DFT results

| Crystal | Space group | Case | Method | Remark | Computed energy gap [eV] | measured |
|---|---|---|---|---|---|---|
| CaSrBa₂Se₃S | #12 | ordering with C2/m symmetry, 42% of pairs unlike | r²SCAN | - | 2.37 | - |
| Sb₄Se₃ | #166 | keeping the Sb₄S₃ lattice | rev-vdW-DF2 | - | 0.00 | - |
| SnFe₅ | #123 | - | LDA | - | 0.00 | - |
| U₃O₈ | #65 | initial structure: C222 | HSE12s | doubtful | 2.42 | U3O8 (Amm2): band gap = 1.89 eV (film, UV-vis spectroscopy) |
| Rh₄MoTi₅ | #123 | - | HSE06 | - | 0.00 | - |
| La4PdPS2 | P2/m | - | HSE06 | - | 0.00 | - |
| PuB₆ | #123 | - | HSE06 | - | 0.00 | - |
| GaSbO₄ | #12 | shear strain of +1.5% between the [010] and [001] directions | LAK | - | 2.41 | - |
| 2H-MoTe2 | P63/mmc | - | vdW-DF3-opt2 | - | 0.70 | band gap = 1.0 eV (2H, bulk, indirect) |
| ilmenite-type SnZnO₃ | - | - | HSE06 | - | 3.37 | band gap = 3.7 eV (powder, optical absorption) |
| Ag₅S₂Cl | #12 | - | QSGW | - | 2.40 | - |
| PdPtSe₃S | #2 | ordering with P-1 symmetry, 42% of pairs unlike | r2SCAN+D3(BJ) | doubtful: the gap is so narrow that the bands may be crossed or inverted | 0.14 | - |
| Al₃FeSc₄ | #123 | - | OFR2 | - | 0.00 | - |
| PtGaV₆ | #200 | - | SCAN | - | 0.00 | - |
| AuPd₂Pt | #123 | (001) biaxial strain, ε = +2% | HSE12s+SOC | - | 0.00 | - |
| PdSiTe | #29 | - | HSE06 | - | 0.00 | - |
| Se₂S | #4 | - | DD-r2SCANH | - | 2.32 | - |
| CuAg2NbS3Te | Cm | Cm order with 67% unlike pairs | optPBE-vdW | - | 1.39 | - |
| KFeF6 | R-3 | - | RS-DDH | - | 5.11 | - |
| 1T-HfSe₂ | #164 | uniaxial [0001] strain of +1.5% | HSE06+D3 | - | 1.14 | unstrained HfSe2 (P-3m1): band gap = 1.1 eV |
| TiRuSi | Pnma | -3% biaxial strain in the (001) plane | r2SCAN+SOC | - | 0.00 | - |
| LiHSe | Cc | - | B3PW91 | - | 4.16 | - |
| AgNCO | #6 | - | r²SCAN | - | 2.07 | - |
| In₅Ru₆P | #71 | - | HISS | - | 0.00 | - |
| HfSnPt2S8 | P2/m | - | r2SCAN+D3(BJ) | - | 1.04 | - |
| Br | #64 | - | rev-vdW-DF2 | - | 1.22 | - |
| Ag₄Mg₂Ca | #139 | keeping the BaMg₂Ag₄ lattice | r²SCAN | - | 0.00 | - |
| Cd₂Ag₃PO₆ | #12 | - | LDA | - | 0.20 | - |
| GaIn₄N₅ | #82 | - | SOGGA11 | doubtful: the gap is so narrow that the bands may be crossed or inverted | 0.11 | Ga0.2In0.8N (alloy, P63mc): band gap = 0.98 eV (film, 10 K, photoluminescence) |
| La2CuP2O | C2/m | - | r²SCAN | doubtful: the gap is so narrow that the bands may be crossed or inverted | 0.07 | - |
| NbCuO₃ | #14 | (001) biaxial strain, ε = +2% | HSE12s | - | 2.20 | unstrained NbCuO3 (C2/m): band gap = 2.0 eV |
| Mg3Cu4Sn | I4/mmm | - | HSE06 | - | 0.00 | - |